Calculated properties

HfTi3Al2C2 (P3m1), Mg substituting for Ti (site 3 of 3), 1 in 12
functional: DFT-HSE06
average DOS within approximately ±0.4 eV of the Fermi level: 0.303 states/eV per atom

Zn-In compound ZnIn7 (Fm-3m, #225), Mg_Zn center, 1 in 4
functional: MS1
remark: doubtful
average DOS within approximately ±0.4 eV of the Fermi level: 0.513 states/eV per atom

Sn2Ge3 (I41)
functional: DFT-HSE06
average DOS within approximately ±0.4 eV of the Fermi level: 0.027 states/eV per atom

uranium molybdenum oxide (UMo2O6) (C2/m, #12)
functional: DFT-r2SCAN
remark: doubtful
average DOS within approximately ±0.4 eV of the Fermi level: 0.290 states/eV per atom
DOS spin polarization near EF: 72.43 %

NbMo3Se4Te4 (P3m1), In substituting for Mo (next to 6 Se), 1 in 9
functional: r2SCAN+rVV10
average DOS within approximately ±0.4 eV of the Fermi level: 0.473 states/eV per atom

scandium bismuth sulfide (ScBiS2) (C2/c, #15)
functional: BEEF-vdW
average DOS within approximately ±0.4 eV of the Fermi level: 0.139 states/eV per atom

tantalum tungsten molybdenum phosphide (TaWMoP3) (R3, #146), Ti_Ta center, 1 in 4
functional: DFT-HSE06
average DOS within approximately ±0.4 eV of the Fermi level: 0.382 states/eV per atom

U-Pt-Al compound UPtAl (P-62m, #189)
functional: PBEsol+SOC
average DOS within approximately ±0.4 eV of the Fermi level: 1.715 states/eV per atom
maximum local spin moment: 1.520 μB
magnitude of the largest atomic orbital magnetic moment: 1.854 μB
experiment: ordered moment = 1.16 μB (for U, 2 K, polarized neutron diffraction)

A15 PdV3 (Pm-3n, #223), Zn_V center, 16.7% Zn
functional: DFT-PBEsol
average DOS within approximately ±0.4 eV of the Fermi level: 1.062 states/eV per atom

barium platinum gold phosphide (Ba6PtAu2P) (R3, #146)
functional: DFT-r2SCAN
average DOS within approximately ±0.4 eV of the Fermi level: 0.738 states/eV per atom

Mn3Fe5 (Pmm2)
functional: DFT-PBEsol
remark: doubtful
average DOS within approximately ±0.4 eV of the Fermi level: 1.182 states/eV per atom
Hill shear modulus: 185.8 GPa
E_Hill: 458.9 GPa
maximum local spin moment: 0.639 μB
Poisson's ratio (Voigt–Reuss–Hill average): 0.235
longitudinal acoustic velocity (polycrystalline average): 7.637 km s⁻¹

TiPd7Cu4 (P-3m1)
functional: DFT-HSE06
average DOS within approximately ±0.4 eV of the Fermi level: 0.356 states/eV per atom

Y2NiSi3 (P6/mmm)
functional: DFT-PBEsol
average DOS within approximately ±0.4 eV of the Fermi level: 0.389 states/eV per atom

AlAsIn3Sb3 (P3m1, #156), S_As center, 1 in 4
functional: DFT-HSE06
average DOS within approximately ±0.4 eV of the Fermi level: 0.087 states/eV per atom

Li-Ir-Sn compound LiIrSn4 (Fmmm, #69), Cu_Li center, 1 in 4
functional: DFT-PBEsol
average DOS within approximately ±0.4 eV of the Fermi level: 0.250 states/eV per atom

lanthanum rhodium nickel arsenide (La2Rh4NiAs3) (C222, #21), Au_Rh center (site 2 of 3), 1 in 12
functional: DFT-PBEsol
remark: doubtful: it relaxed to a cell whose proportions differ from the given one's by over 8%
average DOS within approximately ±0.4 eV of the Fermi level: 0.810 states/eV per atom
DOS spin polarization near EF: -6.68 %
total magnetization of the cell: 1.403 μB
maximum local spin moment: 0.313 μB

CaCu11Si (P-1), neutral Cu vacancy (next to 8 Cu and 2 Si), 26-atom cell
functional: DFT-r2SCAN
average DOS within approximately ±0.4 eV of the Fermi level: 0.321 states/eV per atom

FeCo2PdNi4 (P-4m2)
functional: r2SCAN+rVV10
average DOS within approximately ±0.4 eV of the Fermi level: 0.772 states/eV per atom
DOS spin polarization near EF: -64.88 %
maximum local spin moment: 3.035 μB

V6IrAl (Pm-3), neutral Ir vacancy, 32-atom cell
functional: mBEEF
average DOS within approximately ±0.4 eV of the Fermi level: 1.034 states/eV per atom

Ta2RuAl3 (P63/mmc), neutral Ru vacancy, 36-atom cell
functional: r2SCAN+D3(BJ)-ATM
average DOS within approximately ±0.4 eV of the Fermi level: 0.605 states/eV per atom

zirconium titanium nitride (ZrTiN2) (I41/amd, #141), Ti_Zr^{0} center, 32-atom cell
functional: r2SCAN+SOC
average DOS within approximately ±0.4 eV of the Fermi level: 0.430 states/eV per atom

Hf-Ir-Au-Al compound Hf3IrAu2Al3 (P31m, #157), V_Au^{0} center, 27-atom cell
functional: vdW-DF3-opt2
average DOS within approximately ±0.4 eV of the Fermi level: 0.588 states/eV per atom

Sc-Ir-Ga compound ScIrGa2 (P21/m, #11), Ta_Sc center, 1 in 8
functional: DFT-PBEsol
average DOS within approximately ±0.4 eV of the Fermi level: 0.546 states/eV per atom

strontium gold phosphide (SrAu2P) (I-4m2, #119), Te_P center, 1 in 9
functional: r2SCAN+D3(BJ)
average DOS within approximately ±0.4 eV of the Fermi level: 0.324 states/eV per atom

L12 GeNi3, As_Ge center, 25% As
functional: HSE03
remark: doubtful: the average over energy may be far from the value at the Fermi level itself, and can even change the other way
average DOS within approximately ±0.4 eV of the Fermi level: 0.376 states/eV per atom

Ca2CuO3 (Immm), H substituting for O (next to 1 Cu), 6.67% H
functional: DFT-HSE06
remark: doubtful: the average over energy may be far from the value at the Fermi level itself, and can even change the other way
average DOS within approximately ±0.4 eV of the Fermi level: 0.105 states/eV per atom

Sc-Pt-Al compound Sc2Pt3Al (R-3m, #166), Hf_Sc center, 6.25% Hf
functional: DFT-r2SCAN
average DOS within approximately ±0.4 eV of the Fermi level: 0.512 states/eV per atom

titanium zinc nitride (Ti3Zn2N) (P4132, #213)
functional: rev-vdW-DF2
average DOS within approximately ±0.4 eV of the Fermi level: 0.917 states/eV per atom

Mg-Mn-Rh compound MgMn2Rh3 (P4/mmm, #123), V_Rh^{0} center (14-fold site), 24-atom cell
functional: DFT-r2SCAN
average DOS within approximately ±0.4 eV of the Fermi level: 0.761 states/eV per atom
DOS spin polarization near EF: 45.66 %
total magnetization of the cell: 34.54 μB
maximum local spin moment: 3.948 μB

CdCu5As2S6Se2 (P1), middle pair
functional: DFT-PBEsol
average DOS within approximately ±0.4 eV of the Fermi level: 0.332 states/eV per atom
defect–defect interaction energy (negative if attractive): -0.033 eV

scandium hafnium antimonide (ScHfSb) (P4/nmm, #129), Sc_i^{0} center, 24-atom cell
functional: AM05
average DOS within approximately ±0.4 eV of the Fermi level: 0.842 states/eV per atom

MnNi5P (P4/mmm)
functional: TM
average DOS within approximately ±0.4 eV of the Fermi level: 0.633 states/eV per atom
DOS spin polarization near EF: 25.34 %
maximum local spin moment: 3.495 μB